Task: estimate the rVV10 result for 2H-WSe2 (P63/mmc) (+1.2% shear strain between [11-20] and [1-100]) (remark: without LO-TO splitting).
Answer: highest zone-center phonon 289 cm-1
Experimentally, unstrained WSe2 (P63/mmc) has a highest zone-centre phonon of 310 cm⁻¹ (resonant Raman scattering).

Q: What does vdW-DF3-opt1 give for rhombohedral S (R-3) (at 2 GPa)?
A: The volume is 19.8 Å³/atom.
In the lab, S (R-3) at ambient pressure shows a volume of 23.56 Å³/atom (183 K, diffraction).

Q: What does PET-OMat-S (machine-learned potential) give for rhombohedral Cd5S2Se2Te (R3m, No. 160)?
A: The shear modulus (Hill average) is 24.86 GPa, the Young's modulus (Hill average) is 65.49 GPa, the elastic constant C11 is 90.30 GPa, the elastic constant C12 is 44.51 GPa, the elastic constant C13 is 43.36 GPa and the elastic constant C33 is 94.85 GPa.

Task: estimate the PET-OMAD-S (machine-learned potential) result for NaCl-type sodium bromide (+3.38% shear, axes [110] and [001]).
Answer: energy relative to the unstrained cell 0.876 meV/atom and shear stress 0.318 GPa

Q: What does MACE-MPA-0+D3(BJ) (machine-learned potential) give for monoclinic POFCl2 (P2_1/c, No. 14) (pressurized to 6 GPa)?
A: The volume is 16.9 Å³/atom.

Q: What does PBEsol+DMFT give for tetragonal SrCo2As2 (I4/mmm, No. 139)?
A: The largest lasting moment of a d shell in the paramagnet is 0.367 μB, the largest instantaneous moment of a d shell is 1.438 μB and the mass enhancement of the quasiparticles is 1.577.

Q: What does MACE-MPA-0 (machine-learned potential) give for cubic RuNi3Si8 (Pm-3m, No. 221)?
A: The formation energy is -0.38 eV/atom.

Task: estimate the PBE0 result for monoclinic NaLiAu2F8 (C2/m, No. 12) (+3.6% biaxial strain parallel to (001), zero out-of-plane strain).
Answer: calculated band gap 5.37 eV

Q: What does r²SCAN give for monoclinic Rb2TeSOF4 (Cm, No. 8)?
A: The volume is 20.2 Å³/atom.

Task: estimate the r²SCAN+SOC result for trigonal V2PdAgS4 (P-3m1, No. 164).
Answer: density of states within about 0.2 eV of the Fermi level 0.399 states/eV per atom

Task: estimate the EAM (force field) result for hexagonal AuAl (P6/mmm, No. 191) (remark: without LO-TO splitting).
Answer: highest zone-center phonon 263 cm-1

Task: estimate the HSE06 result for CsRbLi3Br5 (Cm).
Answer: formation energy -1.81 eV/atom

Task: estimate the r²SCAN result for hexagonal Hf6NiSb2 (P-62m, No. 189).
Answer: volume 20.5 Å³/atom

Q: What does r²SCAN give for tetragonal AlB2N3 (I-4m2, No. 119) (biaxial ε_∥ = +2.25%, (110) plane)?
A: The calculated smallest direct gap is 4.213 eV.

Task: estimate the GGA-PBEsol result for cubic Zn3CdS4 (Pm-3m, No. 221).
Answer: volume 17.0 Å³/atom

Q: What does r²SCAN+SOC give for tetragonal La6Zn4AlGa (I4/mmm, No. 139)?
A: The formation energy is -0.38 eV/atom.

Task: estimate the HISS result for tetragonal MgTeO4 (I-4, No. 82).
Answer: electron effective mass 0.67 m_e

Task: estimate the r²SCAN result for monoclinic K2ZrClI3Br2 (Cm, No. 8).
Answer: mean distance from K to its 10 nearest neighbours 3.795 Å

Task: estimate the r²SCAN+D4 result for monoclinic ZnCd5S4Se2 (Cm, No. 8) (remark: doubtful: it includes the strain energy of another functional's geometry).
Answer: formation energy -0.83 eV/atom

Task: estimate the GGA-PBEsol result for tetragonal LaRu2Si2N (I4/mmm, No. 139).
Answer: bulk modulus 183 GPa

Q: What does SevenNet-l3i5 (machine-learned potential) give for SrPtGa (P63/mmc)?
A: The bulk modulus is 61 GPa.

Task: estimate the HISS result for ScInZr2B4 (Cmmm).
Answer: density of states within about 0.2 eV of the Fermi level 0.429 states/eV per atom

Q: What does AM05 give for MnCo2Ge (Fm-3m)?
A: The lowest optical phonon at the zone centre (negative if imaginary) is 227.1 cm⁻¹.

Task: estimate the SCAN result for ScPtBi (F-43m).
Answer: volume 22.3 Å³/atom

Q: What does HSE06+D3(BJ) give for γ-indium monoselenide?
A: The calculated band gap is 1.15 eV.
In the lab, it shows a band gap of 1.32 eV (rhombohedral, indirect).

Q: What does DD-r²SCANH give for LiNbO3-type MgTiO3 (R3c) (-1% uniaxial strain along [11-20])?
A: The calculated band gap is 5.83 eV.
In experiments on unstrained MgTiO3 (R-3), the band gap is 3.7 eV (298 K).

Q: What does HSE06 give for monoclinic Sb2Ti4O11 (C2/m, No. 12)?
A: The mean distance from the Sb site to its 5 nearest neighbours is 2.272 Å.

Q: What does WC give for cubic La3GaC (Pm-3m, No. 221) (lattice parameters set to Gd3GaC values)?
A: The density of states within about 0.2 eV of the Fermi level is 0.744 states/eV per atom.

Task: estimate the HSE06 result for orthorhombic Cd4HgS4Te (Imm2, No. 44) (+2% biaxial strain parallel to (001), zero out-of-plane strain) (remark: without LO-TO splitting).
Answer: highest zone-center phonon 261 cm-1

Q: What does r²SCAN give for trigonal InGa4AlP6 (P3m1, No. 156) (remark: doubtful)?
A: The electron effective mass is 0.35 m_e.

Task: estimate the SOGGA11 result for Ga2AlSbAs2 (Cm).
Answer: formation energy -0.26 eV/atom

Task: estimate the MS0 result for tetragonal CsAgI2 (P4/nmm, No. 129).
Answer: hole mass (harmonic mean over directions) 0.638 m_e